First-principles data

## Ca₃Cu₂Ga₃ in Cmcm, No. 63
r2SCAN results
volume per atom: 21.0 Å3/atom

## Heusler Co₂HfAl
r2SCAN results
volume per atom: 13.7 Å3/atom

## Zr2Co in Immm
r2SCAN results
volume per atom: 18.9 Å3/atom
experimental value: Zr2Co (I4/mcm): volume = 18.62 Å³/atom (diffraction)

## Ti₂WCo in P4/mmm, No. 123
r2SCAN results
volume per atom: 14.6 Å3/atom

## Ti₄VRu₃ in Pmmm, No. 47
r2SCAN results
volume per atom: 14.7 Å3/atom

## Y₂ZnSi₂ in C2/m, No. 12
r2SCAN results
volume per atom: 20.5 Å3/atom

## Pd₂BiAs in R3̄m, No. 166
r2SCAN results
volume per atom: 19.9 Å3/atom

## HfCoSi₂ in Immm, No. 71
r2SCAN results
volume per atom: 13.7 Å3/atom

## NiPdAlF₆ in C2/c, No. 15
r2SCAN+U results
volume per atom: 12.9 Å3/atom

## CaY₅Al₃ in P6₃/mcm, No. 193
r2SCAN results
volume per atom: 26.9 Å3/atom

## Ho3Mn3Ga2Si in P-62m
r2SCAN results
volume per atom: 19.7 Å3/atom
experimental value: volume = 19.67 Å³/atom (diffraction)

## ScTi3 in Pmm2
r2SCAN results
volume per atom: 18.9 Å3/atom

## Na₄CdSi₂Se₆ in C2, No. 5
r2SCAN results
volume per atom: 24.1 Å3/atom

## Cs2RbInSb2 in Ibam
r2SCAN+rVV10 results
volume per atom: 43.9 Å3/atom

## NbFeCoGa in F4̄3m, No. 216
r2SCAN results
volume per atom: 13.2 Å3/atom

## Sc4GeAs2S in P2/m
r2SCAN results
volume per atom: 20.0 Å3/atom

## Co₂(SO₄)₃ (cobalt(III) sulfate) in Pbcn, No. 60
r2SCAN+U results
volume per atom: 12.2 Å3/atom

## CsReH₂Br₈ in C2/m, No. 12
r2SCAN+rVV10 results
volume per atom: 29.7 Å3/atom

## RaEuF₅ in C2/c, No. 15
r2SCAN results
volume per atom: 16.3 Å3/atom

## CuPSe₄ in C2/c, No. 15
r2SCAN+rVV10 results
volume per atom: 27.0 Å3/atom

## Sr₂NiPt₄Sn₃ in P4̄m2, No. 115
r2SCAN results
volume per atom: 22.0 Å3/atom

## ZnAl in Cm
r2SCAN results
volume per atom: 15.3 Å3/atom

## Tl3BiNp2O9 in P-3m1
r2SCAN results
volume per atom: 16.3 Å3/atom

## Na4WO5 in P-1
r2SCAN results
volume per atom: 11.8 Å3/atom

## RbAc₂AgS₄ in Cmcm, No. 63
r2SCAN+rVV10 results
volume per atom: 29.3 Å3/atom

## Mg8In3Sn2 in Cmmm
r2SCAN results
volume per atom: 25.1 Å3/atom

## Nb₂Fe₃Rh in P6₃/mmc, No. 194
r2SCAN results
volume per atom: 14.2 Å3/atom

## Ca₅Pt₂Sb in I4/mcm, No. 140
r2SCAN results
volume per atom: 27.5 Å3/atom

## AmMo₂O₇F in P2/c, No. 13
r2SCAN results
volume per atom: 15.5 Å3/atom

## Ti₄TaPt₅ in P4/mmm, No. 123
r2SCAN results
volume per atom: 15.5 Å3/atom

## InSb₂Te₄ in Cmcm, No. 63
r2SCAN+rVV10 results
volume per atom: 32.0 Å3/atom

## K₂CuPdF₆ in I4/mmm, No. 139
r2SCAN results
volume per atom: 14.3 Å3/atom